Calculated properties

Calculations on MoWO$_{6}$ (P3m1) (ordering with P3m1 symmetry, 67% of pairs unlike) with DFT-r2SCAN yield a V/N of 14 A^3/atom.

With DFT-r2SCAN, we obtain for AlInNAs (R3m) a V/N of 19 A^3/atom.

With PET-OMat-S (machine-learned potential), we obtain for CeGa (Cmcm) (-2% biaxial strain in the (001) plane) a V/N of 25 A^3/atom.

With rVV10, we obtain for C$_{5}$H$_{5}$NTe$_{3}$ (P$\bar{1}$) (under an applied pressure of 3 GPa) a V/N of 13 A^3/atom.

In the lab, CuCrO2 (P63/mmc) shows a volume of 10.92 Å³/atom (diffraction). Calculations on CuCrO2 (P63/mmc) (spins parallel) with DFT-PBEsol yield a V/N of 11 A^3/atom.

Calculations on RuTiSc (P$\bar{6}$2m) with DFT-PBEsol yield a V/N of 17 A^3/atom.

With DFT (LDA), we obtain for Hg$_{2}$TeS (P4/mmm) a V/N of 24 A^3/atom.

In experiments on VC (Fm-3m), the volume is 9.14 Å³/atom (diffraction). With HISS, we obtain for WC-type vanadium carbide a V/N of 9 A^3/atom.

With WC, we obtain for CuCoAs (F$\bar{4}$3m) a V/N of 14 A^3/atom.

With PET-OMat-S (machine-learned potential), we obtain for Pt$_{3}$Ir$_{4}$ (Imm2) a V/N of 15 A^3/atom.

Calculations on Fe$_{5}$Hf (F$\bar{4}$3m) (biaxial ε$_{∥}$ = +2%, (001) plane) with DFT-PBEsol yield a V/N of 13 A^3/atom.

With DFT-r2SCAN, we obtain for ScPS$_{2}$Se$_{2}$ (P1) a V/N of 25 A^3/atom.

In experiments on BaBiO3 (C2/m) at ambient pressure, the volume is 16.42 Å³/atom (diffraction). With HISS, we obtain for monoclinic barium bismuthate (C2/m) (under an applied pressure of 12 GPa) a V/N of 15 A^3/atom.

With DFT-r2SCAN, we obtain for WVZr (Imma) (-1.2% [001] uniaxial strain) a V/N of 17 A^3/atom.

Calculations on AlHg$_{2}$CsTe$_{4}$ (I222) with DFT-PBEsol yield a V/N of 37 A^3/atom.

With DFT-r2SCAN, we obtain for Sc$_{6}$TeO$_{12}$ (R$\bar{3}$) a V/N of 11 A^3/atom.

With PET-OMat-S (machine-learned potential), we obtain for Co$_{5}$W (Amm2) a V/N of 12 A^3/atom.

Calculations on Ir$_{4}$Fe$_{3}$Si (I4/mmm) with DFT-HSE06 yield a V/N of 13 A^3/atom.

With DFT-r2SCAN, we obtain for InY$_{3}$S$_{6}$ (Cmc2$_{1}$) a V/N of 24 A^3/atom.

Calculations on La4InGa3O12 (P-1) with DFT-HSE06 yield a V/N of 12 A^3/atom.

In experiments on C10H8Br2Fe (P21), the volume is 11.53 Å³/atom (100 K, diffraction). Calculations on C$_{10}$H$_{8}$Br$_{2}$Fe (P2$_{1}$) with rVV10 yield a V/N of 11 A^3/atom.

With DFT-PBEsol, we obtain for Hf2SnO (Fdd2) (at 2 GPa) a V/N of 18 A^3/atom.

Calculations on FePSe (P2$_{1}$/c) (+1.5% [001] uniaxial strain) with SevenNet-0 (machine-learned potential) yield a V/N of 15 A^3/atom.

Calculations on BaTi2AlO6 (Cm) (-2% uniaxial strain along [001]) with DFT-r2SCAN yield a V/N of 11 A^3/atom.

Experiment gives unstrained RhSb2 (P21/c) a volume of 21.58 Å³/atom (diffraction). With N12, we obtain for arsenopyrite-type rhodium diantimonide (-2.4% [100] uniaxial strain) a V/N of 21 A^3/atom.

With DFT-r2SCAN, we obtain for silver lanthanum tungstate (I$\bar{4}$) a V/N of 14 A^3/atom.

Calculations on SnSc$_{6}$GeS$_{4}$ (C2/m) (-1% [010] uniaxial strain) with SevenNet-0 (machine-learned potential) yield a V/N of 20 A^3/atom.

With DFT-r2SCAN, we obtain for BiZnMgSbN$_{4}$ (Pc) a V/N of 15 A^3/atom.

With DFT-HSE06, we obtain for InScO$_{3}$ (Pmn2$_{1}$) a V/N of 11 A^3/atom.

In the lab, Ni2Pu (Fd-3m) shows a volume of 15.29 Å³/atom (diffraction). Calculations on cubic Laves phase Ni$_{2}$Pu with DFT-r2SCAN yield a V/N of 15 A^3/atom.

Calculations on Ga$_{2}$BN$_{2}$Sb (P3m1) with rev-vdW-DF2 yield a V/N of 14 A^3/atom.

With DFT-PBEsol, we obtain for AlGa$_{3}$Ti$_{4}$ (Pmm2) a V/N of 16 A^3/atom.